rhombohedral InGaAsSb in R3m, no. 160, (11-20) face, 6.5 Å film by DFT (PBEsol) -> surface formation energy 0.57 J m-2
rhombohedral FeBi2ScO6 in R3, no. 146, Sn_Fe center, 1 in 4 by r2SCAN meta-GGA (remark: not the ground state; doubtful: it includes the strain energy of another functional's geometry) -> ΔE_sub 0.11 eV
orthorhombic WCu2P2Cl2 in Fmm2, no. 42, 2D form, 2 layers by SevenNet-0+D3(BJ) (machine-learned potential) -> cleavage energy Ecl 0.45 J m-2
trigonal Al3PAs2 in P3m1, no. 156, neutral As_P center, 24-atom cell, from the pure elements by AM05 (remark: doubtful: it includes the strain energy of another functional's geometry) -> E_form 0.18 eV
rock-salt AgBr in Fm-3m by GFN1-xTB (tight binding) -> average volume per atom 25.1 Å³/atom [experimental value: volume 24.07 Å³/atom (diffraction)]
rhombohedral SbGaSe2Te in R3m, no. 160, 2D form, 1 layer by r2SCAN meta-GGA (remark: doubtful: it includes the strain energy of another functional's geometry) -> cleavage energy Ecl 0.05 J m-2
tetragonal CuLiS in P42/mmc, no. 131, (101) face, 9.5 Å film by PBE+D3 -> electron affinity χ 2.31 eV
hexagonal TiSiC2 in P63mc, no. 186, (11-20) face, 4.9 Å film by PET-OMat-S+D3(BJ) (machine-learned potential) -> surface formation energy 2.35 J m-2
tetragonal WMoPb2O8 in I-4, no. 82 by r2SCAN meta-GGA -> harmonic average of the effective mass of holes over crystal directions 1.348 mₑ
rhombohedral CdZn5S2Se4 in R3, no. 146 by r2SCAN meta-GGA -> average electron effective mass 0.15 mₑ
CdI2-type FeBr2 in P-3m1 by rev-vdW-DF2 -> mean density of states in a window of roughly ±0.2 eV centred on EF 0.942 states/eV per atom, average electron speed at the Fermi level 1.228 10⁵ m/s, spin polarisation in the vicinity of the Fermi level -100 %, maximum local spin moment 3.451 μB [experimental value: ordered moment 4.4 μB (hexagonal, for Fe, neutron diffraction)]
Al2NP in R-3m, (10-10) surface, 4.6 Å film by PBE+D3(BJ) (remark: doubtful: the k-mesh, or the interpolation on it, may be too coarse) -> mean density of states in a window of roughly ±0.2 eV centred on EF 0.311 states/eV per atom
orthorhombic ZnCd3S2Se2 in Cmm2, no. 35 by MACE-MPA-0+D3(BJ) (machine-learned potential) -> average volume per atom 25.4 Å³/atom
TaSiC2 in P3m1, N substituting for C (site 4 of 6), 1 in 18 by DFT (PBE) -> mean density of states in a window of roughly ±0.4 eV centred on EF 0.395 states/eV per atom
fluorite-type CoSi2 in Fm-3m, (111) surface, 6.1 Å film by DFT (PBE) -> vacuum work function 5.11 eV [experimental value: CoSi2 (Fm-3m): work function 4.4 eV (approximate mid-value of reported values)]
tetragonal Ag2KAsO4 in I-42m, no. 121, (100) face, 14.7 Å film by SevenNet-0 (machine-learned potential) -> surface formation energy 0.25 J m-2
rhombohedral CdZnC2O6 in R-3, no. 148 by PET-MAD-S 1.6 (machine-learned potential) -> average volume per atom 10.3 Å³/atom
Ge2SSe, 2D form by DFT-LDA -> valence band maximum below the vacuum level 4.72 eV
W12PS11Se12, 2D form by DFT (PBEsol) -> maximum local spin moment 0.132 μB
rhombohedral Sb2SSeTe in R3m, no. 160 by PBE+D3(BJ) -> wavenumber of the lowest-lying optical phonon at the Brillouin zone centre (negative if imaginary) 57.44 cm^-1
trititanium pentoxide, (001)-cut slab, about 10 Å thick by DFT-LDA -> net magnetic moment μ 0.00 μB/atom
HfPdSi in Pnma, (010) surface, 7.8 Å film by DFT (PBE) -> surface formation energy 2.24 J m-2
tetragonal MgNaAs in P4/nmm, no. 129, (001) face, 14.2 Å film by HSE06@PBE -> calculated direct band gap 1.697 eV
niningerite (magnesium sulfide) by DFT (PBEsol) -> average high-frequency dielectric constant 5.479, long-wavelength refractive index n∞ averaged over polarisation directions 2.341, linear birefringence (e-ray index minus o-ray index) 0.000 [experimental value: electronic permittivity 5.1 (rock salt), refractive index 2.271 (at 589 nm, 298 K)]
anatase-type ZrO2 in I41/amd, (001) surface, 13.5 Å film by DFT (PBEsol) -> electron affinity χ 2.92 eV [experimental value: ZrO2 (phase not stated): electron affinity 2.07 eV]
cubic Re2TaTi in Fm-3m, no. 225, neutral Ti_Ta center, 32-atom cell, from the pure elements by DFT (PBE) -> E_form 0.19 eV
tetragonal indium bismuthide in P4/nmm, no. 129, (100) face, 12.2 Å film by PBE+D4 -> vacuum work function 4.04 eV
TiSnS4 in C2/m, sheet, 2 layers by DFT-LDA -> vacuum work function 6.53 eV
tetragonal MgNa4Te2BrCl in I4mm, no. 107 by DFT (PBE) -> K0 19 GPa
antimony, (10-11)-cut slab, about 11 Å thick by DFT-LDA (remark: doubtful: a label or description may not fit the structure that was computed) -> mean density of states in a window of roughly ±0.2 eV centred on EF 0.159 states/eV per atom
hexagonal close-packed ruthenium, (0001) face, 8.5 Å film by DFT (PBE) -> vacuum work function 4.99 eV [experimental value: work function 5.52 eV (single crystal, (0001) face, photoemission)]
AlTi2C MAX phase in P63/mmc, no. 194 by DFT (PBE) -> mean density of states in a window of roughly ±0.4 eV centred on EF 0.399 states/eV per atom